r2SCAN meta-GGA run on Al2 Ba1 Hf1 O6 in P4/mmm finished: m_e* = 0.55 m_e
r2SCAN meta-GGA run on marcasite-type RuAs2 in Pnnm, +2% biaxial strain in the (001) plane finished: m_e* = 0.69 m_e
DFT-LDA run on orthorhombic calcium hafnate, +0.5% biaxial strain in the (100) plane finished: m_e* = 0.79 m_e
GLLB-SC run on Ge1 Se2 Sn1 in Pmc2_1, +2% uniaxial strain along [100] (remark: doubtful) finished: m_e* = 0.23 m_e
rSCAN run on CaAl2ZrO6 in R32 (remark: doubtful) finished: m_e* = 1.40 m_e
PBE+D3(BJ) run on WMo3S3Se5 in P3m1 (remark: doubtful: the gap is so narrow that the bands may be inverted) finished: m_e* = 0.63 m_e
PBEsol+D3(BJ) run on Zn2SnGeO6 in R3, -1.5% uniaxial strain along [0001] finished: m_e* = 0.21 m_e
r2SCAN meta-GGA run on cadmium silicon arsenide in I-42d, on the lattice of ZnSiAs2 (remark: doubtful) finished: m_e* = 0.31 m_e
GLLB-SC run on C2 In1 Nb1 in P6_3mc, -1.5% biaxial strain in the (0001) plane finished: m_e* = 0.44 m_e
DFT (PBEsol) run on RbBF4 in Cmcm finished: m_e* = 0.63 m_e
r2SCAN meta-GGA run on Hf3Zr3N4O6 in Cm, +0.75% shear strain between [001] and [100] finished: m_e* = 1.16 m_e
PBE+D3(BJ) run on LiYF2I2 in R3m finished: m_e* = 2.83 m_e
DFT (PBE) run on Ba1 Hf1 O2 S1 in P4/mmm finished: m_e* = 0.39 m_e
DFT (PBE) run on Ge1 N2 O1 Si1 in P2_1, +2% biaxial strain in the (100) plane, other dimensions held finished: m_e* = 0.41 m_e
DFT (PBEsol) run on TiSiO4 in F-43m (remark: doubtful) finished: m_e* = 3.89 m_e
PBE+D3(BJ) run on Bi1 Cl2 Cu1 S1 in Cmcm finished: m_e* = 0.43 m_e
revPBE run on Hf1 O8 Ti3 in C222, +2.25% uniaxial strain along [100] finished: m_e* = 0.70 m_e
r2SCAN+D3(BJ) run on As1 Nb1 S4 in I-4 finished: m_e* = 0.73 m_e
r2SCAN meta-GGA run on Ga1 In1 O6 Zn3 in R3m finished: m_e* = 0.18 m_e [lab value: Ga1 In1 O6 Zn3 (R-3m): electron mass 0.2 m_e (Seebeck coefficient against carrier density)]
DFT (PBE) run on Cd2 Se1 Te1 in Cm, +3% uniaxial strain along [010], other dimensions held finished: m_e* = 0.05 m_e
DFT-LDA run on CdPtH6 in R-3, at 6 GPa finished: m_e* = 0.41 m_e
DFT (PBEsol) run on Al3 Ga3 In2 N8 in Pm finished: m_e* = 0.18 m_e
PBE+D3+SOC run on Cd2SnGeO6 in R3, +1% biaxial strain in the (0001) plane finished: m_e* = 0.13 m_e
r2SCAN+D3(BJ) run on disodium oxide in Fm-3m, +3% shear strain between [001] and [110] finished: m_e* = 0.37 m_e